Computed values

r²SCAN50 run on PbZnAg2S4 (space group I-4, no. 82), -1% equibiaxial strain in (001) finished: calculated lowest direct bandgap = 3.056 eV
r2SCAN meta-GGA run on ordered CdS0.2Te0.8 (space group I-4, no. 82) finished: calculated density = 5.556 g/cc, mean nearest-neighbour distance = 2.698 Å, unit cell dimension a = 10.14 Å, c = 6.417 Å, avg. NN distance at the Cd site (4 neighbors) = 2.782 Å
HSE06 hybrid DFT run on SrSiN2 (space group I-42d, no. 122) finished: calculated lowest direct bandgap = 4.818 eV, hole conductivity effective mass (directional harmonic mean) = 1.224 m0; vs measured: SrSiN2 (P21/c): optical gap 4.2 eV (roughly, at an unstated temperature)
DFT (PBEsol) run on WMoNi2Ge4Si4 (space group C222, no. 21) finished: formation energy from the elements = 0.0 eV/atom
PET-OMAD-S (machine-learned potential) run on Al5Cu4Rh (space group P4/m, no. 83) (remark: doubtful: it relaxed to a cell whose proportions differ from the given one's by over 8%) finished: G_H = 39.98 GPa, aggregate Young's modulus Y (VRH) = 108.9 GPa, elastic stiffness constant C11 = 212.4 GPa, elastic stiffness constant C12 = 68.24 GPa, elastic stiffness constant C13 = 125.2 GPa, elastic stiffness constant C33 = 131.5 GPa
HSE06 hybrid DFT run on Ti4N (space group Cmmm, no. 65) finished: incompressibility = 163 GPa
PET-OMat-S (machine-learned potential) run on Mg2InSbO6 (space group R3) finished: incompressibility = 146 GPa
r2SCAN meta-GGA run on Ga2ZnS2Te2 (space group P1, no. 1) finished: average electronic part of the relative permittivity = 7.314, long-wavelength refractive index n_∞ averaged over polarisation directions = 2.704
DFT-LDA run on ZnNb3 (space group Pm-3m, no. 221) finished: mean density of states in a window of roughly ±0.2 eV centred on E_F = 1.197 states/eV per atom
DFT-LDA run on Ba2AuP (space group Fm-3m) finished: m_e* = 0.11 m0
DFT (PBEsol) run on Pt3NiTa6 (space group Amm2, no. 38), +0.75% equibiaxial strain in (100) finished: unit cell dimension a = 4.621 Å, b = 4.686 Å, c = 15.13 Å, calculated density = 17.54 g/cc, mean nearest-neighbour distance = 2.700 Å, shortest Pt nearest-neighbour distance = 2.648 Å
HISS run on ScZrSi2Bi2 (space group P4mm) finished: incompressibility = 87 GPa
DFT (PBEsol) run on Li3LaAs2 (space group P-3m1) (remark: without LO-TO splitting) finished: maximum zone-center phonon frequency (no LO-TO splitting) = 419 1/cm
HSE06 hybrid DFT run on Ru7Al2 (space group P-3m1) finished: net magnetic moment μ = 0.3 μB/atom
PET-OMAD-S (machine-learned potential) run on PtLaP (space group P-6m2, no. 187) finished: V/N = 21 Å³/atom
DFT (PBEsol) run on RbLi2Sb (space group Fm-3m) finished: hole conductivity effective mass (directional harmonic mean) = 0.215 m0, G_H = 8.46 GPa, aggregate Young's modulus Y (VRH) = 22.81 GPa, elastic stiffness constant C11 = 60.19 GPa, elastic stiffness constant C12 = 7.61 GPa
rVV10 run on Ca2Al2Se5 (space group P-3m1), +1.5% biaxial strain in the (0001) plane (remark: without LO-TO splitting) finished: maximum zone-center phonon frequency (no LO-TO splitting) = 437 1/cm
PET-OMat-S (machine-learned potential) run on Pt3Ti5 (space group P-4m2, no. 115) finished: frequency of the lowest Γ-point optical mode (negative values denote imaginary frequencies) = 88.38 1/cm
HSE06 hybrid DFT run on AlHg2 (space group P21/m, no. 11), constrained to the Ag2Al lattice finished: mean density of states in a window of roughly ±0.2 eV centred on E_F = 0.294 states/eV per atom
DFT (PBEsol) run on MgGePN (space group I212121, no. 24) finished: longitudinal acoustic velocity (polycrystalline average) = 6.311 km s⁻¹, transverse elastic wave velocity in the polycrystal = 3.427 km s⁻¹, Debye temperature (elastic) = 451.5 K
DFT (PBEsol) run on TiV2 (space group Cmmm) (remark: without LO-TO splitting) finished: maximum zone-center phonon frequency (no LO-TO splitting) = 273 1/cm
DFT (PBEsol) run on AuAg2Ti (space group I4/mmm, no. 139) finished: mean density of states in a window of roughly ±0.2 eV centred on E_F = 0.827 states/eV per atom, mean Fermi speed = 2.668 10⁵ m/s, spin polarization P close to the Fermi level = 4.99 %, G_H = 47.03 GPa, aggregate Young's modulus Y (VRH) = 127.3 GPa, elastic stiffness constant C11 = 182.7 GPa
HSE06 hybrid DFT run on Pd5AgTe (space group P4/mmm) finished: elastic stiffness constant C33 = 180.0 GPa, elastic stiffness constant C44 = 58.44 GPa, Hill-averaged Poisson ratio = 0.355, longitudinal acoustic velocity (polycrystalline average) = 4.264 km s⁻¹, transverse elastic wave velocity in the polycrystal = 2.020 km s⁻¹, Debye temperature (elastic) = 262.4 K
r2SCAN meta-GGA run on AuBa2N (space group R-3m, no. 166) (remark: without LO-TO splitting) finished: maximum zone-center phonon frequency (no LO-TO splitting) = 337 1/cm